At the DFT (LDA) level, LaYTe6 in Amm2 shows a cell volume per atom of 30.0 Å³ per atom.
According to DFT (r2SCAN), SnSiSe4 in F-43m has a cell volume per atom of 59.6 Å³ per atom.
According to DFT-PBEsol, ZrSi3C4 in P3m1 has a cell volume per atom of 11.7 Å³ per atom.
According to DFT (LDA), Cd3In in Pm-3m has a cell volume per atom of 21.1 Å³ per atom.
As measured, Sn (I41/amd) has a volume of 27.06 Å³/atom (298 K, diffraction). According to MACE-MPA-0 (machine-learned potential), lonsdaleite-type tin has a cell volume per atom of 35.6 Å³ per atom.
Experimentally, FePO4 (P3121) has a volume of 13.66 Å³/atom (293 K, diffraction). According to DFT (r2SCAN), alpha-quartz-type FePO4 in P3121 (remark: not the ground state) has a cell volume per atom of 13.8 Å³ per atom.
According to MACE-MPA-0 (machine-learned potential), RuNiCo in P3m1 has a cell volume per atom of 12.2 Å³ per atom.
According to DFT-PBE, SrCaPt3O8 in R3m (-1.6% [11-20] uniaxial strain) has a cell volume per atom of 14.1 Å³ per atom.
At the DFT (LDA) level, SnGeSi2O8 in C2 (-1.2% biaxial strain parallel to (100)) shows a cell volume per atom of 12.6 Å³ per atom.
According to DFT (LDA), Ti8CN3 in C222 (+2.4% biaxial strain in the (001) plane) has a cell volume per atom of 12.6 Å³ per atom.
According to PET-OMat-S (machine-learned potential), PdNi3Si4 in Pm has a cell volume per atom of 12.9 Å³ per atom.
When SnF2 (P212121) is measured, the volume is 18.11 Å³/atom (diffraction). At the AM05 level, stannous fluoride (SnF2) in Fm-3m shows a cell volume per atom of 16.5 Å³ per atom.